First-principles data

Calculations on HfSn3Se8 (space group P-3m1) with rVV10 yield a mean atomic volume of 26.9 A^3/atom.
Calculations on SnGe5 (space group Imm2) (+3% biaxial strain in the (010) plane) with HSE06 yield a mean atomic volume of 26.0 A^3/atom.
Calculations on SiGeN2O (space group P2_1) with SevenNet-0 (machine-learned potential) yield a mean atomic volume of 13.2 A^3/atom.
Calculations on CaHfF6 (space group C2/m) with r2SCAN yield a mean atomic volume of 19.2 A^3/atom.
Calculations on Mn (space group R-3m) (P = 15 GPa) with MEAM (force field) yield a mean atomic volume of 11.4 A^3/atom. Measurements on Mn (I-43m) at ambient pressure find a volume of 12.21 Å³/atom (298 K, diffraction).
Calculations on Mn2FeNi (space group Pmm2) (P = 6 GPa) with r2SCAN yield a mean atomic volume of 10.0 A^3/atom.
Calculations on SiAsN (space group P2_13) with PBEsol yield a mean atomic volume of 12.0 A^3/atom.
Calculations on Cr3FeAl4 (space group P4/mmm) with MS-B86bl (remark: not the ground state) yield a mean atomic volume of 13.6 A^3/atom.
With MACE-MPA-0 (machine-learned potential), we obtain for BaNiSn2 (space group R-3m) a mean atomic volume of 27.1 A^3/atom.
With rVV10, we obtain for CuZnBi (space group Cmcm) a mean atomic volume of 21.1 A^3/atom.
Calculations on Hg2PdCu3 (space group P-3m1) with r2SCAN+SOC yield a mean atomic volume of 15.0 A^3/atom.
With LAK, we obtain for Nb2RuMo2 (space group I4/mmm) a mean atomic volume of 16.9 A^3/atom.
Calculations on CdZnS2 (space group I-42d) with PBEsol yield a mean atomic volume of 21.8 A^3/atom.
With r2SCAN, we obtain for LaAlF6 (space group Fm-3m) a mean atomic volume of 17.7 A^3/atom.
With r2SCAN+rVV10, we obtain for MoF5 (space group C2/c) a mean atomic volume of 13.1 A^3/atom. As measured, MoF5 (C2/m) has a volume of 14.65 Å³/atom (diffraction).
Calculations on W3Ti (space group Fm-3m) with PBEsol yield a mean atomic volume of 15.5 A^3/atom.
Calculations on YTaN2O (space group Pmc2_1) with r2SCAN yield a mean atomic volume of 12.6 A^3/atom.
Calculations on Pb6CdS7 (space group I4/mmm) with HSE06 yield a mean atomic volume of 26.0 A^3/atom.
Calculations on W2TaVC4 (space group R-3m) with PBEsol yield a mean atomic volume of 10.1 A^3/atom.
With HSE06, we obtain for Mn3HgS2Te2 (space group P3m1) (remark: not the ground state) a mean atomic volume of 28.2 A^3/atom.
Calculations on SnO (space group P213) with PET-OMat-S (machine-learned potential) yield a mean atomic volume of 18.8 A^3/atom. Experimentally, SnO (P4/nmm) has a volume of 17.48 Å³/atom (diffraction).
Calculations on NaRbK2OI2 (space group I4mm) with PET-MAD-S 1.6 (machine-learned potential) yield a mean atomic volume of 34.2 A^3/atom.
Calculations on Sc2SiGeSe6 (space group R3) ((0001)-plane biaxial strain: -4.5%) with rVV10 yield a mean atomic volume of 23.7 A^3/atom.
Calculations on LaScS2 (space group R3m) with PET-OMat-S (machine-learned potential) yield a mean atomic volume of 21.7 A^3/atom.